First-principles data

Task: estimate the DFT-r2SCAN result for CdMg3S4 (space group Cm).
Answer: average nearest-neighbor distance around S (CN = 4) 2.474 Å

Task: estimate the B3LYP result for FO2Ta (space group P4/mmm).
Answer: calculated band gap E_g 3.26 eV
Experiment gives FO2Ta (Pm-3m) an optical gap of 4.1 eV (powder, diffuse reflectance).

Q: What does DFT-PBE give for CoSiTi (space group Pnma)?
A: The mean density of states in a window of roughly ±0.4 eV centred on E_F is 0.758 states/eV per atom.

Task: estimate the DFT-r2SCAN result for AsIn2P (space group P-4m2).
Answer: a 4.249 Å, unit-cell edge length c 6.001 Å, crystallographic density D_x 5.142 g cm⁻³, mean nearest-neighbor separation 2.588 Å and average nearest-neighbor distance around In (CN = 4) 2.601 Å

Q: What does PBE0@PBE give for a sheet of InGaSeTe (two layers, turned 180°, Se over In) (remark: doubtful)?
A: The ionization potential (IP) is 5.51 eV.

Q: What does PET-OMat-S (machine-learned potential) give for AlGaIn4Sb6 (space group P3m1) (superlattice, 1/1 stacking)?
A: The formation enthalpy is -0.11 eV per atom.

Q: What does DFT-PBE give for SiGeN2O (space group Cm) (1 + 1 superlattice)?
A: The calculated band gap E_g is 3.31 eV.

Task: estimate the DFT (LDA) result for MoS3SeW (space group P3m1) (superlattice, 2/2 stacking).
Answer: hole eff. mass (directional harmonic avg.) 0.777 m_0

Task: estimate the DFT-PBE result for hcp Pd (space group P6_3/mmc).
Answer: average volume per atom 15.4 Å³/atom
Experiment gives Pd (Fm-3m) a volume of 14.75 Å³/atom (diffraction).

Q: What does DFT-r2SCAN give for InNaSe2 (space group I-42d)?
A: The hole eff. mass (directional harmonic avg.) is 0.571 m_0.

Q: What does PET-MAD-S 1.6 (machine-learned potential) give for Pb2Sn2SeSTe2 (space group P4/mmm) (1 + 1 superlattice)?
A: The elastic constant C44 is 11.43 GPa.

Task: estimate the PBE+D3(BJ) result for a freestanding sheet of CdCl2 (2L, parallel, top-layer Cl over bottom-layer Cd).
Answer: electron affinity 4.19 eV

Task: estimate the DFT-PBE result for CCrFeN (space group P3m1) (superlattice, 2/2 stacking).
Answer: formation enthalpy 0.07 eV per atom

Q: What does DFT-HSE06 give for a freestanding sheet of PtS2 (2L, θ = 180°, S aligned over a deeper S atom)?
A: The calculated band gap E_g is 1.81 eV.

Task: estimate the r²SCAN+rVV10 result for BiLiTe2 (space group I4_1/amd) (remark: doubtful).
Answer: hole eff. mass (directional harmonic avg.) 0.473 m_0

Task: estimate the DFT-PBE result for LaLuO6Y2 (space group P3m1) (superlattice, 1/1 stacking).
Answer: average volume per atom 14.2 Å³/atom

Q: What does PET-OMAD-S (machine-learned potential) give for C2CsKPt (space group P2/c) (superlattice, 2/2 stacking)?
A: The bulk modulus K is 40 GPa.

Task: estimate the DFT-r2SCAN result for Au6MgSc (space group P-6m2) (superlattice, 1/1 stacking).
Answer: crystallographic density D_x 14.67 g cm⁻³, mean nearest-neighbor separation 2.900 Å, a 5.828 Å, unit-cell edge length c 4.815 Å, average nearest-neighbor distance around Sc (CN = 12) 2.923 Å and average nearest-neighbor distance around Mg (CN = 12) 2.921 Å

Q: What does r²SCAN+D3(BJ) give for Zn4TeSSe2 (space group P3m1) (1 + 1 superlattice) (remark: doubtful: it includes the strain energy of another functional's geometry)?
A: The formation enthalpy is -0.77 eV per atom.

Q: What does rVV10 give for a freestanding sheet of GaGeSbTe4?
A: The a is 4.146 Å, the mean nearest-neighbor separation is 2.904 Å and the height difference Δz between the highest and lowest atoms is 11.14 Å.

Q: What does DFT-PBE give for O4TiV (space group Cmmm) (superlattice, 1/1 stacking)?
A: The mean density of states in a window of roughly ±0.4 eV centred on E_F is 0.425 states/eV per atom, the spin polarization ratio near the Fermi energy is 90.36 % and the maximum local spin moment is 0.820 μ_B.

Q: What does DFT (LDA) give for InLiO (space group P4/mmm)?
A: The calculated band gap E_g is 0.00 eV.

Q: What does DFT-PBEsol give for alpha-SiZr?
A: The formation enthalpy is -1.03 eV per atom.
As measured, it has a formation enthalpy of -37 kcal/mol (FeB type, 298 K).

Q: What does HSE06@PBE give for a freestanding sheet of GeSe (bilayer, 180° twist, Ge on top of Ge) (remark: doubtful)?
A: The electron affinity is 4.30 eV.

Task: estimate the DFT-PBEsol result for Ge2NiPt (space group Pmc2_1).
Answer: mean density of states in a window of roughly ±0.4 eV centred on E_F 0.307 states/eV per atom

Q: What does DFT-PBEsol give for GeLiMgNaO4 (space group C2/m) (superlattice, 2/2 stacking)?
A: The electron band mass is 0.37 m_0.

Q: What does DFT-r2SCAN give for Pb2SSe2Sn2Te (space group P4/mmm) (superlattice, 1/1 stacking)?
A: The average volume per atom is 29.1 Å³/atom.

Q: What does PBE+D3(BJ) give for a freestanding sheet of Bi2Te3?
A: The ionization potential (IP) is 5.34 eV.

Task: estimate the SevenNet-0 (machine-learned potential) result for Al2GeMn2Si (space group P4/nmm) (superlattice, 2/2 stacking).
Answer: formation enthalpy -0.30 eV per atom

Task: estimate the PET-MAD-S 1.6 (machine-learned potential) result for Ge3PbSi2 (space group Imm2).
Answer: G_Hill 35.70 GPa, Hill-averaged Young's modulus 90.19 GPa, maximum zone-centre vibrational frequency of the computational cell 390.2 1/cm, Hill-averaged Poisson ratio 0.263, longitudinal sound velocity v_l (polycrystalline) 4.505 km/s and v_t (polycrystal) 2.554 km/s

Q: What does DFT (LDA) give for a freestanding sheet of Bi3N4?
A: The formation enthalpy is 0.76 eV per atom.

Q: What does r²SCAN+rVV10 give for PdRuNi2Ge2Si2 (space group Pm) (1 + 1 superlattice)?
A: The mean density of states in a window of roughly ±0.4 eV centred on E_F is 0.255 states/eV per atom.